AgCdTiZn in P4mm; DFT-LDA; density of states N(E) averaged over approximately EF ± 0.2 eV 0.714 states/eV per atom; average Fermi velocity 3.959 10⁵ m/s
tin(IV) oxide (SnO2) in P3_221; GGA-PBEsol; V/N 16 Å³ per atom [observed: SnO2 (P42/mnm): volume = 11.92 Å³/atom (diffraction)]
NbMoSi2 in Imm2; PET-OMat-S (machine-learned potential); V/N 16 Å³ per atom
La2Mn2O3Te2 in I4/mmm; GGA-PBEsol; frequency of the lowest Γ-point optical mode (negative values denote imaginary frequencies) 57.03 cm⁻¹
Al4Ga3InP8 in R3m; PET-OMat-S (machine-learned potential); V/N 22 Å³ per atom
TiPt2 in I4/mmm; BLYP; enthalpy of formation -0.9 eV atom⁻¹
BaCaGe2Zn2 in P-3m1; r2SCAN+SOC; V/N 24 Å³ per atom
AlGeNi in F-43m, ε_[110] = +0.8%, uniaxial; r2SCAN meta-GGA; V/N 15 Å³ per atom
B4 zinc monoxide; HSE06 hybrid DFT; theoretical smallest valence-to-conduction band gap at the same k-point 2.510 eV [observed: band gap = 3.3 eV (298 K)]
fcc gold, ε_[001] = +1.5%, uniaxial; GGA-PBEsol; resistivity–mean free path product in the basal plane 8.392 10⁻¹⁶ Ω m²; c-axis resistivity–mean free path product 8.328 10⁻¹⁶ Ω m²
C3MoNbTa in P-3m1; GGA-PBEsol; density of states N(E) averaged over approximately EF ± 0.4 eV 0.416 states/eV per atom; Voigt–Reuss–Hill shear modulus 210.3 GPa; Young's modulus (Voigt–Reuss–Hill average) 523.1 GPa; single-crystal elastic constant C11 602.2 GPa; single-crystal elastic constant C12 186.0 GPa; single-crystal elastic constant C13 231.9 GPa
AgAl2AuS4 in I-4; r2SCAN meta-GGA; V/N 21 Å³ per atom